compound & space group & observed & theory & remark & result \\
\hline
Tl$_2$SeS & P4/mbm & - & hybrid DFT (HSE06) & - & computed least direct gap 1.34 eV \\
Be$_2$ScTaO$_6$ & R-3 & - & hybrid DFT (HSE06) & - & computed least direct gap 5.88 eV \\
PbHfSiO$_5$ & P-1 & - & hybrid DFT (HSE06) & - & computed least direct gap 5.17 eV; computed band gap with spin-orbit coupling 4.64 eV \\
LaCd$_2$ZnP$_3$ & P6$_3$/mmc & - & hybrid DFT (HSE06) & - & computed least direct gap 1.91 eV \\
CdSbAs & I2$_1$2$_1$2$_1$ & - & r²SCANh & - & computed least direct gap 1.35 eV; computed band gap with spin-orbit coupling 0.63 eV; density 6.05 g/cm³; energy above competing phases 6 meV/atom \\
GaS & Pnnm & GaS (hexagonal layered, P63/mmc): smallest direct gap 3.1 eV; GaS (phase not stated): band gap 2.53 eV (single crystal, 298 K, indirect) & hybrid DFT (HSE06) & - & computed least direct gap 2.94 eV; computed band gap with spin-orbit coupling 2.67 eV \\
Mg$_3$HgSe$_4$ & P-43m & - & hybrid DFT (HSE06) & - & computed least direct gap 2.33 eV \\
ZnAl$_2$SiN$_4$ & Pmc2$_1$ & - & DFT (r2SCAN) & - & computed least direct gap 4.39 eV \\
AuIn$_3$Te$_5$ & P1 & - & hybrid DFT (HSE06) & - & computed least direct gap 1.05 eV; computed band gap with spin-orbit coupling 0.83 eV \\
GeSiB2As4O13 & P1 & - & hybrid DFT (HSE06) & - & computed least direct gap 5.77 eV; computed band gap with spin-orbit coupling 5.77 eV; density 2.69 g/cm³; energy above competing phases 36 meV/atom \\
AsTeSe$_2$ & P1 & - & hybrid DFT (HSE06) & - & computed least direct gap 1.02 eV; computed band gap with spin-orbit coupling 0.81 eV \\
Li$_2$MgS$_2$ & P-3m1 & - & hybrid DFT (HSE06) & - & computed least direct gap 4.88 eV; density 2.13 g/cm³; energy above competing phases 20 meV/atom \\
Ag$_2$GaBO$_4$ & I-4 & - & hybrid DFT (HSE06) & - & computed least direct gap 2.45 eV \\
LiInSeS & R3m & - & hybrid DFT (HSE06) & - & computed least direct gap 2.26 eV \\
LaBS$_3$ & Pna2$_1$ & band gap 2.9 eV (powder, diffuse reflectance) & DFT (r2SCAN) & - & computed least direct gap 2.80 eV \\
Au$_2$O$_3$ & Fdd2 & density 10.61 g/cm³ & r²SCANh & - & computed least direct gap 2.51 eV; density 11.19 g/cm³ \\
chalcopyrite BeSiAs$_2$ & I-42d & - & hybrid DFT (HSE06) & - & computed least direct gap 1.65 eV; density 4.12 g/cm³ \\
Li2Ge2Te3 & Cm & - & r²SCANh & - & computed least direct gap 1.72 eV; density 4.92 g/cm³ \\
Mg$_2$GaSbN$_4$ & Pmn2$_1$ & - & hybrid DFT (HSE06) & - & computed least direct gap 2.64 eV; computed band gap with spin-orbit coupling 2.64 eV \\
(B$_2$P$_3$H$_{12}$)(BF$_4$) & P1 & - & hybrid DFT (HSE06) & - & computed least direct gap 7.29 eV \\
K$_2$SrAs$_6$ & Pa-3 & - & hybrid DFT (HSE06) & - & computed least direct gap 0.34 eV; density 3.75 g/cm³ \\
Cu10Mg5Hf3Ti2O20 & C2/m & - & hybrid DFT (HSE06) & - & computed least direct gap 3.10 eV; density 5.82 g/cm³ \\
WB$_2$S$_4$ & P-3m1 & - & hybrid DFT (HSE06) & - & computed least direct gap 2.64 eV \\
cuspidine-type Nd$_4$Ga$_2$O$_9$ & - & - & hybrid DFT (HSE06) & 4f levels left out & computed least direct gap 5.21 eV \\